{"compound": "ScAlN2", "space_group": "P-4m2", "method": "HSEsol", "calculated band gap [eV]": 3.32}
{"compound": "half-Heusler FeNbSb", "method": "rSCAN", "calculated band gap [eV]": 0.73, "expt.": "band gap 0.41 eV (room-temperature FTIR reflectance)"}
{"compound": "tetragonal TiZrNb2N4", "space_group": "No. 99", "method": "SevenNet-l3i5 (machine-learned potential)", "remark": "without LO-TO splitting", "top optical phonon [cm⁻¹]": 622}
{"compound": "rock-salt BaSe", "space_group": "No. 225", "method": "GGA-PBE", "volume [Å³ per atom]": 36.9, "expt.": "volume 35.94 Å³/atom (diffraction)"}